First-principles data

formula & symmetry & system & experimental value & functional & remark & result \\
\hline
Hf$_{2}$NbSe$_{6}$ & C2/m & - & - & rev-vdW-DF2 & - & E$_{f}$ -1.14 eV atom⁻¹ \\
NiIn2AlO6 & R3 & - & - & DFT-LDA & - & net magnetization 0.10 μ_B/atom \\
CuInSe2 & R-3m & - & CuInSe2 (I-42d): highest zone-centre phonon = 212 cm⁻¹ (unpolarised far-infrared reflectivity) & SevenNet-l3i5 (machine-learned potential) & without LO-TO splitting & highest phonon wavenumber at q = 0 (without LO–TO splitting) 150 cm^-1 \\
y-yttrium disilicate & - & (010) biaxial strain, ε$_{∥}$ = +1%, ε$_{⊥}$ = 0 & - & DFT (PBEsol) & - & electron band mass 0.47 m₀ \\
Lu2S3 & R-3m & - & - & TASK & - & median ħω of optical transitions 7.400 eV \\
Mg$_{10}$N$_{4}$SeS$_{3}$ & P1 & - & - & r2SCAN meta-GGA & - & bulk modulus K 89 GPa \\
Sr$_{2}$HfNbSe$_{6}$ & P4/mmm & - & - & optB88-vdW & - & E$_{f}$ -1.39 eV atom⁻¹ \\
LaMnSiN & P4/nmm & magnetic moments reversed on every other (001) plane & - & r2SCAN meta-GGA & - & average volume per atom 15.9 Å^3/atom \\
pyrochlore scandium disilicate & - & - & - & r2SCAN meta-GGA & - & calculated direct gap E$_{g}$,dir 4.375 eV \\
TaPb$_{2}$ & Fddd & +3% axial strain in the [010] direction & - & r2SCAN meta-GGA & - & longest center-to-vertex distance in the Pb coordination polyhedron 3.798 angstrom; avg. transverse strain ε$_{T}$ -1.003 % \\
stannite copper zinc germanium selenide & - & +2% (100) biaxial strain & unstrained Cu2ZnGeSe4 (I-42m): volume = 21.73 Å³/atom (diffraction) & DFT (PBEsol) & - & average volume per atom 21.7 Å^3/atom \\
IrTi$_{7}$ & Fmmm & - & - & r2SCAN meta-GGA & - & volumetric mass density 6.614 g cm⁻³; avg. NN distance r$_{NN}$ 2.658 angstrom; lattice parameter a 5.415 angstrom; b-axis length 8.921 angstrom; cell length c 10.96 angstrom; min. NN distance for Ir 2.574 angstrom \\
FePt$_{6}$Au & I4/mmm & - & - & EAM (force field) & - & average volume per atom 14.7 Å^3/atom \\
Sn3Ge3Se5Te & P4mm & +1.6% biaxial strain in the (001) plane & - & HSE06 hybrid DFT & - & out-of-plane strain normal to (001) -0.196 % \\
Cu$_{2}$DyGa$_{2}$ & I4/mmm, No. 139 & - & - & DFT (PBEsol) & - & volumetric mass density 8.505 g cm⁻³; avg. NN distance r$_{NN}$ 2.556 angstrom; lattice parameter a 4.135 angstrom; cell length c 9.799 angstrom; average Ga-site bond length (5 nearest neighbors) 2.412 angstrom \\
TiCu$_{7}$ & P-6m2 & - & - & BLYP & - & density of electronic states g(E) within roughly 0.2 eV on either side of the Fermi level 0.532 states/eV per atom \\
LiAg$_{2}$TaSe$_{4}$ & I-4 & ε = -4.5% along [100], all other strain components zero & - & SG4 & - & calculated direct gap E$_{g}$,dir 1.540 eV \\
Mg$_{3}$Cd$_{2}$ZnO$_{6}$ & P3m1 & - & - & DFT (PBEsol) & - & G$_{Hill}$ 29.23 GPa; isotropic Young's modulus in the Voigt–Reuss–Hill (VRH) scheme 80.81 GPa; C11 153.8 GPa; C12 90.03 GPa; C13 93.19 GPa \\
Sc$_{3}$Hf$_{2}$NbIr$_{6}$ & Cmmm & - & - & r²SCAN+SOC & - & E$_{f}$ -0.94 eV atom⁻¹ \\
Y$_{3}$Cd$_{4}$Al$_{2}$ & C2/m & - & - & MS0 & - & density of electronic states g(E) within roughly 0.2 eV on either side of the Fermi level 0.626 states/eV per atom \\
CdZn5SSe5 & P3m1 & -2.4% uniaxial strain along [11-20] & - & MACE-MPA-0 (machine-learned potential) & - & strain energy per atom 2.982 meV atom⁻¹; uniaxial stress σ (positive in tension) -1.661 GPa \\
Mg$_{2}$ScWO$_{6}$ & R3 & R3 ordering, 12% unlike pairs & - & r2SCAN meta-GGA & - & average volume per atom 11.6 Å^3/atom \\
Sr$_{2}$Mn$_{3}$Sb$_{2}$O$_{2}$ & I4/mmm & ferromagnetic configuration & - & DFT (PBEsol) & - & net magnetization 0.90 μ_B/atom \\
Nb$_{2}$Ga$_{3}$ & P-1 & - & - & PET-MAD-S 1.6 (machine-learned potential) & - & E$_{f}$ -0.30 eV atom⁻¹ \\
Ru3CuAl2 & P3m1 & - & - & HSE06 hybrid DFT & - & bulk modulus K 207 GPa \\
In$_{5}$AlSb$_{3}$As$_{3}$ & P3m1 & - & - & r2SCAN meta-GGA & - & lowest q = 0 optical phonon frequency ν$_{opt}$ (minus sign if imaginary) 26.35 cm^-1 \\
In$_{4}$NPAs$_{2}$ & P-4m2 & - & - & DFT (PBEsol) & - & G$_{Hill}$ 28.81 GPa; isotropic Young's modulus in the Voigt–Reuss–Hill (VRH) scheme 76.04 GPa; C11 117.3 GPa; C12 40.71 GPa; C13 56.77 GPa; C33 90.92 GPa \\
MgPbSSe & R3m & +2.4% axial strain in the [0001] direction & - & HSE06@PBE & - & calculated E$_{g}$ 1.12 eV \\
Nb$_{3}$WPt$_{8}$ & Immm & - & - & r2SCAN meta-GGA & - & E$_{f}$ -0.62 eV atom⁻¹ \\
face-centered cubic argon & - & - & bulk modulus = 2.7 GPa (fcc, low temperature) & PET-OMat-S+D3(BJ) (machine-learned potential) & - & bulk modulus K 3 GPa \\
La$_{4}$As$_{2}$SbBi & P2/m & - & - & DFT (PBEsol) & - & average volume per atom 31.3 Å^3/atom \\
Ti$_{2}$O (dititanium oxide) & P4$_{2}$/mnm & at the lattice parameters of Zr$_{2}$O & - & DFT (PBEsol) & - & C33 68.43 GPa; C44 31.64 GPa; polycrystalline Poisson's ratio ν (Hill average) 0.154; isotropic aggregate V$_{P}$ 4.320 km s⁻¹; polycrystalline transverse sound velocity 2.762 km s⁻¹; Θ$_{D}$ (elastic) 361.7 K \\